Formula & Symmetry & Case & Theory & Remark & Result & observed \\
\hline
TaNb5N6 & P3m1 & - & MACE-MPA-0 (machine-learned potential) & - & bulk modulus B$_{0}$ 222 GPa & - \\
ordered SnS$_{0.75}$SeTe$_{0.25}$ & P3m1, no. 156 & uniaxial strain ∥ [0001]: +3% & r²SCAN+D3(BJ) & - & unit cell dimension a 3.784 Å; lattice parameter c 25.55 Å; ρ 5.317 g/cm3; mean nearest-neighbour distance 2.673 Å; shortest S–neighbor distance in the first coordination shell 2.610 Å; longest center-to-vertex distance in the S coordination polyhedron 2.613 Å & - \\
MnZnCl2Br2 & C2/m & - & DFT (r2SCAN) & - & largest local spin magnetic moment μ$_{spin}$ 4.472 μ_B & - \\
GeSi5 & Imm2 & +1% uniaxial strain along [001] & CHGNet 0.3.0 (machine-learned potential) & without LO-TO splitting & ω$_{max}$(Γ) 385 cm^-1 & - \\
In$_{2}$GaSe$_{3}$ & - & two-dimensional structure & DFT (PBEsol) & - & unit cell dimension a 3.909 Å; length of lattice vector b 20.36 Å; mean nearest-neighbour distance 2.551 Å; thickness between the outermost atoms 5.519 Å; shortest Ga–neighbor distance in the first coordination shell 2.457 Å; longest center-to-vertex distance in the Ga coordination polyhedron 2.492 Å & - \\
Sn3Si & R3m & - & GFN1-xTB (tight binding) & - & average volume per atom 30.7 Å3/atom & - \\
TlBiI4 & Cmmm & - & revPBE+D3(BJ) & - & average volume per atom 47.0 Å3/atom & - \\
MgTiB4 & Pmmm & on the lattice of MgScB4 & DFT (PBEsol) & - & mean nearest-neighbour distance 2.006 Å; average Ti-site bond length (12 nearest neighbors) 2.490 Å & - \\
WSe2 & - & sheet, on the lattice of TiSe2 & DFT (PBEsol) & - & mean nearest-neighbour distance 2.559 Å; thickness between the outermost atoms 3.198 Å; average W-site bond length (6 nearest neighbors) 2.559 Å & - \\
Li3Sb & Fm-3m & - & SevenNet-0 (machine-learned potential) & - & average volume per atom 17.5 Å3/atom & volume 17.75 Å³/atom (diffraction) \\
ordered Ti$_{0.5}$Zr$_{0.5}$O$_{2}$ & Cmmm, no. 65 & in the HfZrO$_{4}$ lattice & PBEsol0 & - & computed band gap 4.10 eV & unstrained Ti0.5Zr0.5O2 (alloy, Pbcn): band gap 3.65 eV (diffuse reflectance at room temperature) \\
TaS$_{2}$ & - & two-dimensional structure & DFT-LDA & - & N(E) within ~0.2 eV of E$_{F}$ 0.768 states/eV per atom & - \\
Na2CaH2Cl2 & P4/mmm & - & DFT-LDA & - & m$_{e}$* 0.54 mₑ & - \\
MgZnTe2 & P4/mmm & - & DFT (PBE) & - & ρ 5.624 g/cm3; mean nearest-neighbour distance 2.935 Å; unit cell dimension a 4.151 Å; lattice parameter c 5.911 Å; average Te-site bond length (6 nearest neighbors) 2.942 Å & - \\
SnGeSi$_{4}$ & Imm2, no. 44 & - & PBE0 & - & computed band gap 1.51 eV & - \\
ordered In$_{0.25}$Ga$_{0.75}$As$_{0.5}$Sb$_{0.5}$ & Pm, no. 6 & +1.12% [001]/[010] shear strain & DFT (PBE) & - & mean nearest-neighbour distance 2.590 Å; shortest Ga–neighbor distance in the first coordination shell 2.532 Å; longest center-to-vertex distance in the Ga coordination polyhedron 2.714 Å & - \\
Mg$_{2}$HgSeTe$_{2}$ & P3m1, no. 156 & in the Cd$_{2}$HgSeTe$_{2}$ lattice & HSEsol & - & computed band gap 1.25 eV & - \\
NiP$_{3}$ & Im$\bar{3}$, no. 204 & - & revPBE & - & average volume per atom 15.2 Å3/atom & volume 14.92 Å³/atom (diffraction) \\
ordered Ge$_{0.6}$Si$_{0.4}$ & R3m, no. 160 & -2.4% isotropic strain within the (0001) plane & GFN1-xTB (tight binding) & - & average volume per atom 22.6 Å3/atom & - \\
ordered Ta$_{0.5}$Nb$_{0.5}$Cr$_{2}$ & F$\bar{4}$3m, no. 216 & - & SevenNet-l3i5 (machine-learned potential) & - & average volume per atom 14.0 Å3/atom & - \\
Ti$_{2}$Si$_{3}$C$_{5}$ & P3m1, no. 156 & uniaxial strain ∥ [0001]: -0.5% & DFT-LDA & - & average volume per atom 11.0 Å3/atom & - \\
MgSn$_{5}$O$_{6}$ & P4mm, no. 99 & -1.5% isotropic strain within the (001) plane & rev-vdW-DF2 & - & strain energy 4.580 meV atom⁻¹; average in-plane stress (σ$_{xx}$ + σ$_{yy}$)/2 (tensile > 0) -2.629 GPa & - \\
ordered In$_{0.75}$Ga$_{0.25}$Te & - & two-dimensional structure, biaxial in-plane strain ε = +1.5% & BLYP & - & m$_{e}$* 0.14 mₑ & - \\
CaMg2Bi2 & P-3m1 & - & DFT (r2SCAN) & without LO-TO splitting & ω$_{max}$(Γ) 240 cm^-1 & - \\